First-principles data

When Pd2Ge3 (space group No. 194) is calculated with PET-OMat-S (machine-learned potential), the arithmetic mean of the Voigt and Reuss shear moduli is 24.57 GPa, the Hill-averaged Young's modulus is 67.93 GPa, the stiffness matrix element C11 is 116.4 GPa, the stiffness matrix element C12 is 82.34 GPa, the stiffness matrix element C13 is 77.46 GPa and the stiffness matrix element C33 is 168.1 GPa.

When Mg3In2Ga3 (space group No. 71) is calculated with r2SCAN, the mass density is 5.185 g/cm^3, the nearest-neighbor distance averaged over all atoms is 2.948 angstrom, the cell parameter a is 4.228 angstrom, the b-axis length is 4.266 angstrom, the cell parameter along the c axis is 18.18 angstrom and the average distance from the Ga site to its 12 nearest neighbors is 3.050 angstrom.

We ran PET-OMat-S (machine-learned potential) on Sc2Ga4AlInO12 (space group No. 5) and found that its V/N is 11.8 Å³/atom.

We ran Hartree-Fock on C10H12Br2CuN4O2 (space group No. 2) and found that its magnetic moment per atom is 0.03 μB/atom.

We ran PBEsol on PtTe2 (space group No. 164) (ε_biax = -1% in the (0001) plane) (remark: doubtful: it relaxed to a cell whose proportions differ from the given one's by over 8%) and found that its computed VBM–CBM gap is 0.00 eV. Experimentally, PtTe2 (layered 1T, P-3m1) has a band gap of 0.5 eV (monolayer, scanning tunneling spectroscopy).

When CH3Cl (space group Cmc21) (at 6 GPa) is calculated with r2SCAN+rVV10, the V/N is 8.7 Å³/atom.

We ran PET-MAD-S 1.6+D3(BJ) (machine-learned potential) on KHgPS4 (space group No. 82) (remark: doubtful: it relaxed to a cell whose proportions differ from the given one's by over 8%) and found that its V/N is 29.0 Å³/atom.

We ran HSE06 on KScIn2Br6 (space group R3) (R3 order with 60% unlike pairs) and found that its V/N is 37.4 Å³/atom.

When ScBN2 (space group No. 39) is calculated with rev-vdW-DF2, the V/N is 9.7 Å³/atom.

We ran PBEsol on NiCuCl6 (space group No. 148) and found that its ΔHf is -0.42 eV atom⁻¹.

We ran r2SCAN on ZrMoN2 (space group No. 123) and found that its density of states within about 0.2 eV of the Fermi energy is 0.615 states/eV per atom.

When MgV2S4 (space group No. 227) (parallel magnetic moments) is calculated with r2SCAN, the magnetic moment per atom is 0.57 μB/atom.